{"compound": "rock salt EuS", "space_group": "Fm-3m, #225", "method": "rev-vdW-DF2", "average volume per atom [Å³/atom]": 24.3, "experiment": "volume = 26.58 Å³/atom (diffraction)"}
{"compound": "monoclinic FePS3", "space_group": "C2/m, #12", "method": "RPBE", "remark": "without LO-TO splitting", "maximum zone-center phonon frequency (no LO-TO splitting) [cm^-1]": 545, "experiment": "highest zone-centre phonon = 579 cm⁻¹ (single crystal, 295 K, Raman)"}
{"compound": "cubic Laves phase Co2Zr", "method": "LAK", "enthalpy of formation [eV/atom]": -0.12, "experiment": "formation enthalpy = -107 kJ/mol (298 K, direct synthesis calorimetry)"}
{"compound": "half-Heusler ErPdSb", "method": "HSEsol", "remark": "4f levels left out", "calculated direct gap Eg^dir [eV]": 1.37}
{"compound": "monoclinic GeIn2Na2Se6", "space_group": "Cc, #9", "system": "r2SCAN+rVV10 optimized structure", "method": "LC-ωPBE", "calculated electronic band gap [eV]": 7.07, "experiment": "band gap = 2.47 eV (monoclinic)"}
{"compound": "Ti2GaN", "space_group": "P63/mmc", "method": "PBE0", "unit-cell edge length a [Å]": 2.978, "cell length c [Å]": 13.266, "experiment": "a = 3.004 Å (hexagonal)"}
{"compound": "C49 Si2Zr", "method": "rVV10", "average volume per atom [Å³/atom]": 17.1, "experiment": "volume = 16.71 Å³/atom (diffraction)"}
{"compound": "wurtz-kesterite Li2Se4SnZn", "method": "vdW-DF2", "enthalpy of formation [eV/atom]": -0.88}
{"compound": "trigonal Mn2ZnAs2 (manganese zinc arsenide)", "space_group": "P-3m1, #164", "method": "BLYP", "average volume per atom [Å³/atom]": 22.9, "experiment": "volume = 19.13 Å³/atom (diffraction)"}
{"compound": "zinc blende BeS", "method": "HSE06", "calculated direct gap Eg^dir [eV]": 6.81}
{"compound": "monoclinic AuSe (gold selenide)", "space_group": "C2/m, #12", "method": "r2SCAN0", "average volume per atom [Å³/atom]": 25.5, "experiment": "volume = 23.02 Å³/atom (diffraction)"}
{"compound": "beta-FeSe", "space_group": "P4/nmm, #129", "method": "PBE+U", "spin magnetic moment of Fe [Bohr magnetons]": 3.34}
{"compound": "Bi12TiO20", "space_group": "I23", "method": "r2SCAN+rVV10", "cohesion energy [eV/atom]": 4.35}
{"compound": "hexagonal intermetallic GdRu2", "space_group": "P6_3/mmc, #194", "method": "PBE+D3", "average volume per atom [Å³/atom]": 17.5}
{"compound": "cubic Cu3N (copper nitride)", "space_group": "Pm-3m, #221", "method": "PET-OMAD, harmonic, on a structure that the potential relaxed and DFT didn't", "remark": "without LO-TO splitting", "maximum zone-center phonon frequency (no LO-TO splitting) [cm^-1]": 655, "experiment": "Cu3N (cubic anti-ReO3, Pm-3m): highest zone-centre phonon = 629.1 cm⁻¹ (film, FTIR reflectivity and transmissivity)"}
{"compound": "cubic BaF2", "method": "rVV10", "average volume per atom [Å³/atom]": 20.0, "experiment": "volume = 19.86 Å³/atom (diffraction)"}
{"compound": "Tl4CdI6", "space_group": "P4/mnc", "method": "HSE06+D3", "calculated electronic band gap [eV]": 2.52, "experiment": "band gap = 2.8 eV"}
{"compound": "tetragonal RuO2 (ruthenium oxide)", "space_group": "P4_2/mnm, #136", "method": "MACE-MPA-0 (a learned potential that was trained on PBE), at its own relaxed structure and not DFT's", "average volume per atom [Å³/atom]": 11.0, "experiment": "volume = 10.46 Å³/atom (diffraction)"}
{"compound": "Th2S3", "space_group": "Pnma", "method": "LAK", "unit-cell edge length a [Å]": 10.987, "b lattice parameter [Å]": 3.961, "cell length c [Å]": 11.262, "experiment": "a = 10.99, b = 3.96, c = 10.85 Å (diffraction, on the paper's own axes)"}
{"compound": "scheelite-type O4PbW", "method": "r2SCANh", "calculated electronic band gap [eV]": 4.39, "experiment": "band gap = 4.7 eV (thermoluminescence and photocurrent)"}
{"compound": "Nb", "method": "BLYP", "unit-cell edge length a [Å]": 3.351, "experiment": "a = 3.29 Å (bcc, 298 K)"}
{"compound": "ZnTe (zinc telluride)", "system": "r2SCAN+rVV10 optimized structure", "method": "G₀W₀@r2SCAN", "calculated electronic band gap [eV]": 2.64, "experiment": "band gap = 2.2 eV (cubic, 298 K)"}
{"compound": "malayaite (CaO5SiSn)", "method": "SCAN", "average volume per atom [Å³/atom]": 12.2, "experiment": "volume = 12.13 Å³/atom (300 K, diffraction)"}
{"compound": "hexagonal NbSi2", "method": "PBE+D3", "enthalpy of formation [eV/atom]": -0.68, "experiment": "formation enthalpy = -32.1 kcal/mol (298 K)"}